| compound | symmetry | case | functional | remark | result | experimental value |
|---|---|---|---|---|---|---|
| cubic CsVF3 | - | neutral F vacancy defect, periodic cell with 40 atoms | PBEsol0 | - | calculated widest gap near the Fermi level 2.386 eV; calculated gap between filled and empty levels 2.386 eV; net spin moment of the cell 1 μB; largest spin moment on one atom 2.827 μB | - |
| tetragonal In2Ga3AlAs6 | P-4m2 | Ga-site Hg (site 2 of 2), 1-in-6 replacement | r2SCAN | - | substitution energy 1.7 eV | - |
| cubic Hf4NiPd7Sn4 | P-43m | - | PET-OMat-S (machine-learned potential) | - | energy of formation -0.7 eV per atom | - |
| orthorhombic YAgSe2 | P212121 | (001)-oriented surface, t_film = 6.8 Å | optB88-vdW | - | ionization potential 6.5 eV | - |
| tetragonal CaRhCoP2 | I-4m2 | - | PBEsol | - | net moment 0.1 μB per atom | - |
| monoclinic NbNi2Te2Se | P21/m | - | r2SCAN+D3(BJ) | - | density of states within about 0.4 eV of the Fermi level 0.544 states/eV per atom | - |
| indium orthovanadate-V | - | In-site Be, 1-in-4 replacement | PBEsol | - | calculated widest gap near the Fermi level 1.748 eV; calculated gap between filled and empty levels 0.135 eV | - |
| monoclinic LiBa2ReN4 | P21/m | - | MN15 | - | calculated widest gap near the Fermi level 4.076 eV; calculated gap between filled and empty levels 4.076 eV | - |
| KU2Se6 | Immm | Ta substituting for U, 25% Ta | PBEsol+SOC | - | density of states within about 0.4 eV of the Fermi level 1.009 states/eV per atom; net spin moment of the cell 4.862 μB; largest spin moment on one atom 1.517 μB; largest orbital moment on one atom, in size 2.117 μB | - |
| B2 VRu | Pm-3m | (110) surface, 8.4 Å film | PET-OMat-S (machine-learned potential) | - | surface energy 2.2 J/m² | - |
| monoclinic Ca2ZnGa6 | C2/m | - | r2SCAN | - | lattice constant a 10.25 Å; lattice constant b 5.902 Å; lattice constant c 6.098 Å; density 5.296 g/cm³; mean distance to the nearest neighbour 2.725 Å; β of the conventional cell 106.6 ° | - |
| YNb2B6 | P6/mmm | (10-10) surface, 14.1 Å film | PBEsol | - | density of states within about 0.2 eV of the Fermi level 0.243 states/eV per atom | - |
| tetragonal Pb3Sn2SeTe4 | I4/mmm | (110)-oriented surface, t_film = 9.5 Å | HSE06 | - | mean distance to the nearest neighbour 3.079 Å; distance between the film's outermost nuclei 6.407 Å; shortest distance between two atoms 2.922 Å | - |
| monoclinic NbOBrI2 | C2 | neutral Br vacancy defect, periodic cell with 30 atoms | r2SCAN+D3(BJ) | - | net spin moment of the cell 1 μB | - |
| monoclinic trilithium niobate (Li3NbO4) | P2/c | Li-site Zn (site 2 of 3), 1-in-12 replacement | DD-r2SCANH | - | calculated widest gap near the Fermi level 3.016 eV; calculated gap between filled and empty levels 2.652 eV; net spin moment of the cell 1 μB; largest spin moment on one atom 0.552 μB | - |
| tetragonal Ni3Fe | P4/nmm | (100)-oriented surface, t_film = 4.9 Å | EAM (force field) | - | surface energy 2.0 J/m² | - |
| LiInSi2O6 pyroxene | - | (001)-oriented surface, t_film = 5.1 Å | HSE06 | - | calculated smallest direct gap 2.928 eV | - |
| rhombohedral Ta3WO6 | R3 | Ta-site vanadium (site 3 of 3), 1-in-12 replacement | r2SCAN+D3(BJ) | doubtful: the cells may differ in a second way, such as a distortion that only some of them made, so their differences needn't come from the stated change | density of states within about 0.4 eV of the Fermi level 0.258 states/eV per atom | - |
| tetragonal AgIn5Sb | I4mm | (100)-oriented surface, t_film = 8.2 Å | LDA | doubtful: the cells may differ in a second way, such as a distortion that only some of them made, so their differences needn't come from the stated change | density of states within about 0.2 eV of the Fermi level 0.488 states/eV per atom | - |
| monoclinic VMoPt4Si6 | Pm | neutral Si vacancy defect (site 1 of 6), 24-atom simulation cell, with respect to the elemental phases | PBEsol | - | defect formation energy 3.0 eV | - |
| trigonal Nb2CuCS2 | P3m1 | neutral Cu-on-Nb antisite defect (3-fold site), periodic cell with 24 atoms | r2SCAN | - | density of states within about 0.4 eV of the Fermi level 0.311 states/eV per atom | - |
| orthorhombic TaCo2B4 | Immm | (010)-oriented surface, t_film = 7.8 Å | r2SCAN | - | density of states within about 0.2 eV of the Fermi level 0.408 states/eV per atom | - |
| hexagonal Zr3Co2Cu3 | P-62m | - | PBEsol | - | density of states within about 0.2 eV of the Fermi level 0.965 states/eV per atom; shear modulus (Hill average) 48.52 GPa; Young's modulus (Hill average) 130.9 GPa; elastic constant C11 199.9 GPa; elastic constant C12 99.79 GPa; elastic constant C13 128.5 GPa | - |
| HfRuSi | Pnma | (100) surface, 15.9 Å film | r2SCAN+D3(BJ)-ATM | - | surface energy 3.0 J/m² | - |
| tetragonal MgLaSb2 | P4/nmm | neutral Sb vacancy defect (4-fold site), periodic cell with 32 atoms | HSEsol | - | density of states within about 0.4 eV of the Fermi level 0.376 states/eV per atom | - |
| Ga5N2P2Sb | R3m | - | BEEF-vdW | doubtful: it includes the strain energy of another functional's geometry | energy of formation 0.0 eV per atom | - |
| Hf3Cu4SiGe | P-6 | - | rSCAN | doubtful: it includes the strain energy of another functional's geometry | energy of formation -0.5 eV per atom | - |
| trigonal ScInW2O8 | P-3m1 | neutral W vacancy defect, 36-atom simulation cell, with respect to the elemental phases | optB86b-vdW | doubtful: it includes the strain energy of another functional's geometry | defect formation energy 4.3 eV | - |
| GeSi2 | Amm2 | neutral Si vacancy (site 4 of 4), 36-atom cell, Ge-rich | PBEsol | - | defect formation energy 3.0 eV | - |
| hexagonal BaCu2Si | P63/mmc | (10-10)-oriented surface, t_film = 7.2 Å | PBEsol | - | work function 2.9 eV | - |
| orthorhombic In2GaBAs4 | Pmm2 | neutral O interstitial defect, 32-atom simulation cell, with respect to the elemental phases | BLYP | doubtful: it includes the strain energy of another functional's geometry | defect formation energy -2.1 eV | - |
| cubic antiperovskite Ca3SiO | - | - | HSE12s | - | volume 21 Å³ per atom | Ca3SiO (Pnma): volume 20.98 Å³/atom (diffraction) |